Computed values

K2NpBr2Cl4 in I4/mmm was studied in r2SCAN+U, where its mean Bader charge on potassium atoms equals 0.91 e, its mean Bader charge on neptunium atoms equals 2.26 e, its mean Bader charge on bromine atoms equals -0.66 e and its mean Bader charge on chlorine atoms equals -0.69 e.
Within r2SCAN+rVV10, trigonal C6H15BrN3NaO3 in P31c is found to have a modulus of rigidity of 12.2 GPa, a Young's modulus of 31.1 GPa, a Poisson's ratio σ of 0.28, a mass density of 1.93 g cm⁻³, a K of 23.0 GPa and an AU of 0.34.
Experimentally, MgIn (P4/mmm) has a volume of 23.03 Å³/atom (diffraction). monoclinic MgIn in C2/m was studied in r2SCAN, where its average volume per atom equals 23.2 Å^3/atom.
AgMg5O6 in C2/m was studied in r2SCAN, where its K/G equals 1.57, its P-wave velocity VP equals 8.01 km/s, its sound velocity vT (shear mode) equals 4.70 km/s, its average elastic wave velocity vm equals 5.21 km/s, its Debye characteristic temperature equals 721 K and its minimum phonon thermal conductivity equals 2.1 W/(m·K).
Within r2SCAN, orthorhombic V3CAs in Cmcm is found to have a mean Bader charge on vanadium atoms of 1.09 e, a mean Bader charge on carbon atoms of -1.86 e and a mean Bader charge on arsenic atoms of -1.42 e.
Within r2SCAN+SOC, monoclinic CaGa2I8 in C2/m is found to have an Eg (r2SCAN+SOC) of 2.29 eV.
triclinic CaCr4(PO4)4 in P1 was studied in r2SCAN+U, where its incompressibility equals 74 GPa.
monoclinic Ag2ZrF6 in P21/c was studied in r2SCAN+SOC, where its spin splitting ΔEVB equals 0.00 meV, its spin-splitting parameter α of the valence band equals 0.00 eV Å, its conduction band spin-splitting energy equals 0.00 meV and its CB spin-splitting coefficient α equals 0.00 eV Å.
Within r2SCAN, KHoBeF6 in P21/m is found to have an electron density-of-states effective mass of 0.64 m_e, an effective density of states at the conduction band edge at 300 K of 1.3e+19 cm⁻³, a ΔE to next CB of 0.72 eV, an effective mass of holes of 8.9 m_e, a hole DOS mass mdh of 7.1 m_e and an effective valence band density of states (300 K) of 4.7e+20 cm⁻³.
Within r2SCAN, tetragonal Sc5In2Al in I4/mmm is found to have a saturation magnetization of 0.23 T and a spin polarisation P(EF) of 30 %.
monoclinic C22H14Cl2F4N6O2Zn in C2 was studied in HSE06, where its calculated minimum direct band gap equals 3.33 eV and its calculated Eg (with SOC) equals 3.29 eV.
L12 YPd3 was studied in r2SCAN, where its reflectance at 450 nm equals 60 %, its reflectance at 550 nm equals 49 %, its reflectance at 633 nm equals 43 % and its reflectance at 650 nm equals 41 %.
monoclinic LiMnIn4S8 in Cm was studied in r2SCAN, where its occupied S 3p band center relative to the Fermi level equals -2.81 eV.
monoclinic TbVO2(SeO3)2 in P21/m was studied in r2SCAN, where its formation enthalpy equals -2.02 eV atom⁻¹.
orthorhombic Fe2IrB in Cmcm was studied in r2SCAN, where its real relative permittivity (n² − k²) at 633 nm equals -0.29 and its imaginary part of the dielectric function at 633 nm equals 27.
monoclinic Zn2Sn2AsP3 in C2 was studied in r2SCAN, where its C44 equals 54.1 GPa, its C55 equals 37.7 GPa, its C66 equals 54.2 GPa, its C15 equals -12.1 GPa, its C25 equals 0.0 GPa and its C35 equals 13.1 GPa.